At the PBEsol level, LaOs₂Zn₂C (#123) shows a formation energy from the elements of -0.16 eV/atom.
According to r2SCAN, HfVCoSi₂ (#119) (lattice parameters set to HfZrCoSi₂ values) has a N(E) within ~0.2 eV of E_F of 0.765 states/eV per atom, a spin polarisation of the electronic states near the Fermi level of -0.81 % and a largest local magnetic moment (spin contribution) of 2.563 μ_B.
According to PBEsol, Hf₄Fe₂IrRh (#123) has a formation energy from the elements of -0.63 eV/atom.
At the GLLB-SC level, NaNbO₃ (#99) (under +1.8% shear between [001] and [110]) (remark: doubtful) shows a directionally averaged hole effective mass (harmonic mean) of 1.889 m_0.
According to PET-OMat-S (machine-learned potential), Ti₂Pt₃Rh₃ (#166) has a G_VRH of 137.5 GPa, a Hill-averaged Young's modulus of 345.5 GPa, an elastic stiffness constant C11 of 435.5 GPa, an elastic stiffness constant C12 of 149.2 GPa, an elastic stiffness constant C13 of 123.5 GPa and an elastic stiffness constant C33 of 462.2 GPa.
At the HSE06 level, Ta2Pd3Pt3 (Pmmm) shows a calculated bandgap of 0.00 eV.
When Cr5B3 (I4/mcm) at ambient pressure is measured, the volume is 9.91 Å³/atom (diffraction). At the MACE-MPA-0 (machine-learned potential) level, Cr₅B₃ (#140) (at a pressure of 12 GPa) shows an average volume per atom of 8.8 Å3/atom.
At the LDA level, CoNi₂In (#123) shows a total magnetic moment per atom of 0.50 μB per atom.